Simulation summary

Compound & Symmetry & System & Method & Remark & Result & observed \\
\hline
Al$_2$PAs & R3m & - & PET-MAD-S 1.6 (machine-learned potential) & - & volume 21.7 Å³ per atom & - \\
VMoS$_4$ & P$\bar{6}$m2 & -1% [1$\bar{1}$00] uniaxial strain & DFT (PBEsol) & - & density of states within about 0.2 eV of the Fermi level 0.346 states/eV per atom; spin polarisation near the Fermi level -30.46 %; largest spin moment on one atom 0.685 μB & - \\
CoCuOSe & R3m & - & DFT (PBE) & - & electron effective mass 0.51 electron masses & - \\
PbSi5C3Ge3 & P3m1 & +0.75% uniaxial strain along [1-100] & DFT (r2SCAN) & - & density of states within about 0.4 eV of the Fermi level 0.087 states/eV per atom & - \\
L11 NiCu & R-3m & at 1.5 GPa & DFT (PBEsol) & without LO-TO splitting & highest zone-center phonon 303 cm⁻¹ & - \\
Li3SrScTe4 & P-43m & - & DFT (r2SCAN) & - & volume 34.3 Å³ per atom & - \\
Cd$_6$TeS$_3$Se$_2$ & Cm & biaxially strained by -0.5% in the (001) plane & DFT (PBE) & - & volume 28.7 Å³ per atom & - \\
InI & Cmcm & - & DFT (r2SCAN) & - & lattice constant a 4.880 Å; lattice constant b 12.89 Å; lattice constant c 4.818 Å; density 5.299 g/cm³; mean distance to the nearest neighbour 3.222 Å; shortest distance from I to its first shell of neighbours 3.222 Å & a = 4.75, b = 12.76, c = 4.91 Å (diffraction, on the paper's own axes), density 5.32 g/cm³ \\
TiHfSr$_2$O$_6$ & P4/mmm & lattice parameters set to Sr$_2$HfZrO$_6$ values & DFT (PBE) & - & mean distance to the nearest neighbour 2.208 Å; mean distance from the Ti site to its 6 nearest neighbours 2.049 Å & - \\
ZrHfO$_4$ & - & ultrathin sheet & WC & - & ionization energy 8.05 eV & - \\
CuRuNb$_2$ & P4mm & - & PET-OMat-S (machine-learned potential) & - & formation energy -0.02 eV per atom & - \\
Bi$_2$TeI & R$\bar{3}$m & biaxially strained by -2.4% in the (0001) plane & HSE06+D3(BJ) & doubtful: the step to a band edge, which was taken from another method's bands, may not hold here & calculated smallest direct gap 0.303 eV & - \\